We ran HSE06 on I4LiO12Sc [P-1] and found that its computed smallest direct band-gap energy Eg,dir is 4.86 eV, its computed energy gap including spin-orbit interaction is 4.80 eV and its computed min. direct gap (incl. SOC) is 4.80 eV.

When Cd2Cl9FeRb3 [C2/m] is calculated with HSE06, the computed smallest direct band-gap energy Eg,dir is 2.80 eV.

When Br6Hg3Se2Zr [P2_1/c] is calculated with HSE06, the computed smallest direct band-gap energy Eg,dir is 3.24 eV, the computed energy gap including spin-orbit interaction is 3.00 eV and the computed min. direct gap (incl. SOC) is 3.21 eV.

We ran HSE06 on AuBS2 [C2/c] and found that its computed smallest direct band-gap energy Eg,dir is 2.63 eV, its computed energy gap including spin-orbit interaction is 2.18 eV and its computed min. direct gap (incl. SOC) is 2.52 eV.

When Ca5MnN5 [Pbcm] is calculated with HSE06, the computed smallest direct band-gap energy Eg,dir is 2.26 eV.

We ran HSE06 on F8HfPd2 [C2/m] and found that its computed smallest direct band-gap energy Eg,dir is 4.00 eV.

We ran HSE06 on C26H31NO4 [P1] and found that its computed smallest direct band-gap energy Eg,dir is 4.54 eV and its computed energy gap including spin-orbit interaction is 4.52 eV.

When CsHfNaSe3 [Cmcm] is calculated with HSE06, the computed smallest direct band-gap energy Eg,dir is 2.48 eV, the computed energy gap including spin-orbit interaction is 2.43 eV and the computed min. direct gap (incl. SOC) is 2.46 eV.

We ran HSE06 on ScTbTe4Tl2 [P2/m] (remark: 4f levels left out) and found that its computed smallest direct band-gap energy Eg,dir is 0.72 eV.

When Br8SnTl6 [R-3] is calculated with HSE06, the computed smallest direct band-gap energy Eg,dir is 3.28 eV, the computed energy gap including spin-orbit interaction is 2.99 eV and the computed min. direct gap (incl. SOC) is 3.03 eV.

We ran GW (G0W0@r²SCAN) on ilmenite-type ZnTiO3 [R-3] and found that its computed smallest direct band-gap energy Eg,dir is 5.08 eV, its QP renormalization factor Z_VBM is 0.75, its spectral weight of the quasiparticle peak at the CBM is 0.74, its computed energy gap including spin-orbit interaction is 5.06 eV and its computed min. direct gap (incl. SOC) is 5.08 eV. Experimentally, it has a band gap of 3.1 eV and a band gap of 3.06 eV.

We ran HSE06 on ScVO4 [P21/c] and found that its computed smallest direct band-gap energy Eg,dir is 2.35 eV and its computed energy gap including spin-orbit interaction is 2.19 eV. As measured, ScVO4 (I41/amd) has an optical gap of 3.49 eV (77 K, lowest band of the luminescence excitation spectrum).